formula	space group	system	experimental value	method	remark	ΔEf [eV/atom]
HfTa2C2Si	P3m1	-	-	PET-OMat-S (machine-learned potential)	-	-0.61
BaSrO2	P4/mmm	-	-	PBEsol+D3(BJ)	-	-2.74
Ba3NiGe5O14	P321	-	-	PBE+U	-	-2.45
trigonal PbSiC₂	#164	-	-	rev-vdW-DF2	-	1.05
chlorargyrite (silver chloride)	-	initial symmetry P21/m	formation enthalpy = -127.07 kJ/mol (298.15 K)	MACE-MPA-0+D3(BJ) (machine-learned potential)	-	-0.56
Mo4S3Te5	P3m1	-	-	DFT-LDA	-	-0.54
PbHgZnS3	P3m1	-	-	DFT (PBEsol)	-	-0.37
orthorhombic HfSi₂C₃	#44	-	-	rSCAN	doubtful: it includes the strain energy of another functional's geometry	0.25
Zn4SnS6	Cc	-	-	DFT (PBE)	-	-0.54
orthorhombic TiNbSi₄	#22	-	-	SevenNet-l3i5 (machine-learned potential)	-	-0.57
orthorhombic ordered AlP₀.₂₅As₀.₅Sb₀.₂₅	#38	-	-	PET-MAD-S 1.6+D3(BJ) (machine-learned potential)	-	-0.49
InAuSb2	P3m1	-	-	DFT (PBE)	-	0.07
double perovskite Cs2AgInBr6	Fm-3m	-	-	AM05	doubtful: it includes the strain energy of another functional's geometry	-1.18
cubic V₂CrCo₃Ga₂	#224	-	-	DFT (PBE)	-	-0.26
LiPdIn2	Fm-3m	-	-	DFT (PBE)	-	-0.45
cubic magnesium titanate	#221	-	MgTiO3 (R-3): formation enthalpy = -1570 kJ/mol (298 K, Kubaschewski's thermochemical tables)	SevenNet-l3i5 (machine-learned potential)	-	-2.51
tetragonal CaSnHf₂O₆	#123	-	-	DFT (PBEsol)	-	-2.94
GaAlNSb	R3m	-	-	PBE+D3(BJ)	-	-0.11
cubic K₂WTlF₆	#225	-	-	DFT (PBEsol)	-	-2.04
SnSi5	C2/m	-	-	DFT (PBE)	doubtful: it includes the strain energy of another functional's geometry	0.11
orthorhombic VTa₂NbS₈	#47	-	-	DFT (PBEsol)	-	-0.92
tetragonal ordered Sc₀.₅Al₀.₅N	#141	-	-	MACE-MPA-0 (machine-learned potential)	-	-1.49
orthorhombic ordered Sc₀.₈In₀.₂N	#71	-	-	DFT (PBEsol)	-	-1.59
tetragonal CuGeO₂	#129	-	-	DFT-LDA	-	-0.84